DFT results

At the r²SCAN level, a cobalt substitutional on molybdenum in Cr3Si-type trimolybdenum silicide (1 in 24) shows a unit-cell parameter a of 4.873 Å, an average bond length at the dopant site (14 nearest neighbors) of 2.810 Å and a change in average atomic volume of -0.727 %. At the r²SCAN level, H substituting for O (4-fold site) in RbCrS2O8 (P-3) (1 in 24) shows a unit-cell parameter a of 4.897 Å, a unit-cell edge length c of 8.084 Å, an avg. dopant–NN distance of 1.352 Å and a change in average atomic volume of 0.479 %. Experiment gives BiO2 (C2/c) a = 12.367, b = 5.118, c = 5.567 Å (powder diffraction, on the paper's own axes). At the r²SCAN level, dibismuth tetroxide (C2/c) shows a unit-cell parameter a of 12.42 Å, a lattice constant b of 5.164 Å and a unit-cell edge length c of 5.605 Å. According to r²SCAN, a molybdenum substitutional on niobium in Ta$_6$Nb$_2$CN$_3$ (P2/m) (1 in 4) has a unit-cell parameter a of 5.366 Å, a lattice constant b of 3.100 Å, a unit-cell edge length c of 9.707 Å, an average bond length at the dopant site (3 nearest neighbors) of 2.170 Å and a change in average atomic volume of -0.697 %. At the r²SCAN level, the strontium palladium telluride SrPdTe (P$\bar{6}$m2) shows a unit-cell parameter a of 4.644 Å and a unit-cell edge length c of 12.84 Å. According to r²SCAN, SrMg2InSn (I4mm) has a unit-cell parameter a of 4.705 Å, a unit-cell edge length c of 12.63 Å, a mass per unit volume of 4.394 g/cm^3, an average distance from each atom to its closest neighbor of 3.024 Å and a shortest nearest-neighbor distance of 2.839 Å. According to r²SCAN, an oxygen substitutional on carbon in titanium tantalum carbide TiTaC$_2$ (I4$_1$/amd) (1 in 16) has a unit-cell parameter a of 4.402 Å, a unit-cell edge length c of 8.793 Å, an average bond length at the dopant site (6 nearest neighbors) of 2.297 Å and a change in average atomic volume of 0.030 %. At the r²SCAN level, Zr substituting for Sc in Sc2Rh5B2Ge (P4/mbm) (1 in 8) shows a unit-cell parameter a of 9.130 Å, a unit-cell edge length c of 3.164 Å, an average bond length at the dopant site (17 nearest neighbors) of 2.927 Å and a change in average atomic volume of 0.349 %. At the GGA-PBEsol level, an iron substitutional on nickel in Pt-Ni-Cu-Al compound PtNiCuAl (Pmmm) (1 in 8) shows a unit-cell parameter a of 3.536 Å, a lattice constant b of 3.744 Å, a unit-cell edge length c of 3.778 Å, an average bond length at the dopant site (12 nearest neighbors) of 2.623 Å and a change in average atomic volume of 0.409 %. According to HSE06, a rhodium substitutional on zinc in cubic zinc(II) sulfide (3.7% Rh) has a unit-cell parameter a of 5.430 Å, an average bond length at the dopant site (4 nearest neighbors) of 2.390 Å and a change in average atomic volume of 0.276 %. According to HSE06, nickel(II) selenite (Pnma) (remark: not the ground state) has a unit-cell parameter a of 5.902 Å, a lattice constant b of 7.543 Å, a unit-cell edge length c of 4.950 Å, a mass per unit volume of 5.596 g/cm^3, an average distance from each atom to its closest neighbor of 1.787 Å and a shortest nearest-neighbor distance of 1.712 Å. According to r²SCAN, the magnesium lanthanum aluminum sulfide MgLa$_3$AlS$_7$ (P6$_3$) has a unit-cell parameter a of 10.25 Å and a unit-cell edge length c of 6.115 Å. At the r²SCAN level, BeHg$_4$S$_2$Se$_3$ (Imm2) shows a unit-cell parameter a of 4.090 Å, a lattice constant b of 4.092 Å, a unit-cell edge length c of 30.40 Å, a mass per unit volume of 7.262 g/cm^3, an average distance from each atom to its closest neighbor of 2.511 Å and a mean bond length at the Be site for 4-fold coordination of 2.328 Å. According to r2SCAN+D3(BJ), HfTiS$_2$Se$_2$ (Pm) has a unit-cell parameter a of 5.988 Å, a lattice constant b of 3.584 Å, a unit-cell edge length c of 6.204 Å, a mass per unit volume of 5.592 g/cm^3, an average distance from each atom to its closest neighbor of 2.494 Å and a lattice angle β of the conventional cell of 90.72 °. According to r²SCAN, an indium substitutional on lead (site 2 of 4) in Pb$_4$Cd$_2$Se$_3$Te$_3$ (Cm) (1 in 12) has a unit-cell parameter a of 14.43 Å, a lattice constant b of 4.376 Å, a unit-cell edge length c of 12.41 Å, an average bond length at the dopant site (6 nearest neighbors) of 3.084 Å and a change in average atomic volume of -0.697 %. At the r²SCAN level, the Sc-Ni-Ga compound Sc$_2$Ni$_9$Ga (P4/mmm) shows a unit-cell parameter a of 3.647 Å and a unit-cell edge length c of 10.78 Å. According to r²SCAN, HgZnSeTe (P$\bar{4}$m2) has a unit-cell parameter a of 4.331 Å and a unit-cell edge length c of 12.28 Å. According to r²SCAN, a bismuth substitutional on tin (5-fold site) in La-Ni-Au-Sn compound LaNiAuSn$_2$ (Cmme) (1 in 12) has a unit-cell parameter a of 6.489 Å, a lattice constant b of 6.511 Å, a unit-cell edge length c of 10.49 Å, an average bond length at the dopant site (5 nearest neighbors) of 2.857 Å and a change in average atomic volume of 0.863 %. At the GGA-PBEsol level, the barium strontium iron oxide Ba$_2$SrFeO$_6$ (I4/m) shows a unit-cell parameter a of 5.898 Å, a unit-cell edge length c of 8.363 Å, a mass per unit volume of 5.870 g/cm^3, an average distance from each atom to its closest neighbor of 2.090 Å and a shortest nearest-neighbor distance of 1.831 Å. According to HSE06, a tantalum substitutional on zinc in orthorhombic CZSiS (1 in 4) has a unit-cell parameter a of 7.414 Å, a lattice constant b of 6.483 Å, a unit-cell edge length c of 6.155 Å, an average bond length at the dopant site (4 nearest neighbors) of 2.410 Å and a change in average atomic volume of 0.905 %. At the r²SCAN level, HfZrGe$_2$O$_8$ (Pm) shows a unit-cell parameter a of 4.603 Å, a lattice constant b of 3.082 Å and a unit-cell edge length c of 9.302 Å. According to r²SCAN, the scandium indium sulfide Sc$_4$InS$_2$ (P2$_1$/m) has a unit-cell parameter a of 3.687 Å, a lattice constant b of 12.63 Å and a unit-cell edge length c of 6.457 Å. According to r2SCAN+D3(BJ), a tellurium substitutional on sulfur (4-fold site) in Bi$_2$OS$_2$ (Cmme) (1 in 12) has a unit-cell parameter a of 5.606 Å, a lattice constant b of 5.622 Å, a unit-cell edge length c of 14.18 Å and a change in average atomic volume of 3.221 %. According to r²SCAN, a niobium substitutional on scandium (13-fold site) in Sc-Co-Au compound Sc$_3$CoAu$_2$ (P4/mmm) (1 in 12) has a unit-cell parameter a of 3.267 Å, a unit-cell edge length c of 10.17 Å, an average bond length at the dopant site (13 nearest neighbors) of 2.930 Å and a change in average atomic volume of -0.325 %. According to r²SCAN, a cobalt substitutional on titanium in Ti$_2$AlC MAX phase (P6$_3$/mmc) (1 in 16) has a unit-cell parameter a of 3.033 Å, a unit-cell edge length c of 13.64 Å, an average bond length at the dopant site (3 nearest neighbors) of 2.035 Å and a change in average atomic volume of -1.926 %. At the GGA-PBEsol level, the lanthanum gold silicide LaAuSi (P6$_3$mc) shows a unit-cell parameter a of 4.336 Å and a unit-cell edge length c of 8.330 Å. At the r²SCAN level, the sodium lutetium selenide NaLuSe$_2$ (R$\bar{3}$m) shows a unit-cell parameter a of 4.047 Å, a unit-cell edge length c of 20.76 Å, a mass per unit volume of 6.023 g/cm^3, an average distance from each atom to its closest neighbor of 2.862 Å and a shortest nearest-neighbor distance of 2.815 Å. At the r²SCAN level, a vanadium substitutional on copper in L12 PdCu$_3$ (Pm$\bar{3}$m) (1 in 24) shows a unit-cell parameter a of 3.680 Å, an average bond length at the dopant site (12 nearest neighbors) of 2.614 Å and a change in average atomic volume of 0.646 %. At the r²SCAN level, Ta$_2$NbSiC$_4$ (P3m1) shows a unit-cell parameter a of 6.592 Å and a unit-cell edge length c of 11.21 Å. According to r²SCAN, In substituting for Mn in L12 MnNi3 (Pm-3m) (1 in 8) has a unit-cell parameter a of 3.567 Å, an average bond length at the dopant site (12 nearest neighbors) of 2.577 Å and a change in average atomic volume of 1.573 %. At the r²SCAN level, an oxygen substitutional on nitrogen in manganese(II) carbodiimide (R$\bar{3}$m) (1 in 16) shows a unit-cell parameter a of 3.311 Å, a unit-cell edge length c of 14.38 Å, an avg. dopant–NN distance of 1.213 Å and a change in average atomic volume of -0.124 %. According to r²SCAN, a fluorine substitutional on carbon (site 1 of 3) in 6H-carborundum (1 in 24) has a unit-cell parameter a of 3.092 Å, a unit-cell edge length c of 15.22 Å and a change in average atomic volume of 1.657 %.